1. Cu2ZnSnS4 in I-4, Mo substituting for Sn, 1 in 5: N12-SX calculated largest E_g near the Fermi energy 1.483 eV, calculated energy gap between occupied and unoccupied states 1.483 eV, net spin magnetization integrated over the cell 2 μ_B, largest local magnetic moment (spin contribution) 1.522 μ_B
2. rhombohedral BaB₂SnO₆ in R3̄, No. 148, In_Sn, 1 in 4: HSE06 calculated largest E_g near the Fermi energy 5.204 eV, calculated energy gap between occupied and unoccupied states 0.000 eV, net spin magnetization integrated over the cell 1 μ_B, largest local magnetic moment (spin contribution) 0.096 μ_B
3. YSc2InN4 in P2/m: HSEsol calculated largest E_g near the Fermi energy 1.780 eV, calculated energy gap between occupied and unoccupied states 1.780 eV
4. MgPb2Se3 in P-3m1: mTASK calculated largest E_g near the Fermi energy 1.211 eV, calculated energy gap between occupied and unoccupied states 1.211 eV
5. Na2ScCrSe4 in P2/m, Cd substituting for Cr, 1 in 4: HSE06 (remark: doubtful: the moment doesn't fit the electron count, so bands are partly filled on this k-mesh) calculated largest E_g near the Fermi energy 1.462 eV, calculated energy gap between occupied and unoccupied states 0.000 eV, net spin magnetization integrated over the cell 8.998 μ_B, largest local magnetic moment (spin contribution) 3.182 μ_B
6. Ga7P4AsSb2 in Cm: HSE06 calculated largest E_g near the Fermi energy 1.190 eV, calculated energy gap between occupied and unoccupied states 1.190 eV
7. tetragonal Pb₇SeTe₆ in I4/mmm, No. 139, V_Pb⁰ (site 3 of 4), 28-atom cell: r2SCAN+rVV10 calculated largest E_g near the Fermi energy 0.498 eV, calculated energy gap between occupied and unoccupied states 0.498 eV
8. Mg2Zn2STe3 in Pm, I substituting for S, 1 in 4: HSE06 calculated largest E_g near the Fermi energy 2.267 eV, calculated energy gap between occupied and unoccupied states 0.000 eV
9. monoclinic Al₂GaSb₃ in Cc, No. 9, B_Ga, 1 in 6: OFR2 calculated largest E_g near the Fermi energy 0.913 eV, calculated energy gap between occupied and unoccupied states 0.913 eV
10. orthorhombic PdRb₂F₃Cl in Amm2, No. 38, V_Rb⁰, 28-atom cell: OFR2 calculated largest E_g near the Fermi energy 1.848 eV, calculated energy gap between occupied and unoccupied states 0.000 eV
11. orthorhombic CuYBaTe₃ in Cmcm, No. 63, Br_Te (6-fold site), 1 in 18: PBEsol calculated largest E_g near the Fermi energy 0.430 eV, calculated energy gap between occupied and unoccupied states 0.000 eV
12. monoclinic Ca₅As₄P₄ in C2/m, No. 12: r2SCAN+D3(BJ)-ATM calculated largest E_g near the Fermi energy 1.246 eV, calculated energy gap between occupied and unoccupied states 1.246 eV
13. Sb2Se2Te in R3m, Ge substituting for Sb (next to 6 Se), 1 in 14: r2SCAN+D3(BJ) calculated largest E_g near the Fermi energy 0.620 eV, calculated energy gap between occupied and unoccupied states 0.000 eV
14. rhombohedral Zn₂CaTeO₆ in R3, No. 146, S_O (site 1 of 2), 1 in 24: HSE06 calculated largest E_g near the Fermi energy 3.352 eV, calculated energy gap between occupied and unoccupied states 3.352 eV
15. 3R-copper gallium oxide, S_O, 12.5% S: TASK calculated largest E_g near the Fermi energy 1.807 eV, calculated energy gap between occupied and unoccupied states 1.807 eV [lab value: undoped CuGaO2 (R-3m): band gap 2.55 eV (powder, optical absorption)]
16. orthorhombic Hg₂Be₂STe₃ in Pmm2, No. 25, V_S⁰, 32-atom cell: HSE06 calculated largest E_g near the Fermi energy 0.353 eV, calculated energy gap between occupied and unoccupied states 0.353 eV, net spin magnetization integrated over the cell 0.000 μ_B, largest local magnetic moment (spin contribution) 0.000 μ_B
17. rhombohedral OsBaF₆ in R3̄m, No. 166: HSE06 (remark: doubtful) calculated largest E_g near the Fermi energy 2.200 eV
18. monoclinic ZrSSe in P2/m, No. 10, S_Se⁰, 24-atom cell: DSH calculated largest E_g near the Fermi energy 1.339 eV, calculated energy gap between occupied and unoccupied states 1.339 eV [lab value: undoped ZrSSe (alloy, P-3m1): band gap 1.32 eV (optical absorption)]
19. chalcopyrite cadmium tin phosphide, Mg_Cd, 1 in 8: HSE06 calculated largest E_g near the Fermi energy 1.284 eV, calculated energy gap between occupied and unoccupied states 1.284 eV [lab value: undoped CdSnP2 (chalcopyrite, I-42d): band gap 1.17 eV]
20. chalcopyrite ZnGeP2 in I-42d, Pt substituting for Ge, 1 in 8: PBEsol calculated largest E_g near the Fermi energy 0.277 eV, calculated energy gap between occupied and unoccupied states 0.000 eV [lab value: undoped ZnGeP2 (chalcopyrite, I-42d): band gap 2.2 eV (298 K)]
21. SnInTe, Sb_Sn in a sheet, 1 in 8: LDA calculated largest E_g near the Fermi energy 0.279 eV, calculated energy gap between occupied and unoccupied states 0.000 eV
22. triclinic Al₂Cs₂As₂O₉ in P1̄, No. 2, Sb_As, 1 in 4: HSE03 calculated largest E_g near the Fermi energy 4.991 eV, calculated energy gap between occupied and unoccupied states 4.991 eV
23. cubic antiperovskite Na₃TeH, V_H⁰, 40-atom cell: vdW-DF2 calculated largest E_g near the Fermi energy 1.181 eV, calculated energy gap between occupied and unoccupied states 0.426 eV
24. orthorhombic TiSiC₂ in Pmc2₁, No. 26, vanadium substituting for Ti, 1 in 8: HSE06 calculated largest E_g near the Fermi energy 1.221 eV, calculated energy gap between occupied and unoccupied states 0.000 eV